NaReF6 (Fm-3m): theory against experiment

Lattice constant a
- calculated, r²SCAN: 8.304 Å
- calculated, GGA-PBEsol: 8.363 Å
- lab: 8.18 Å (powder X-ray diffraction)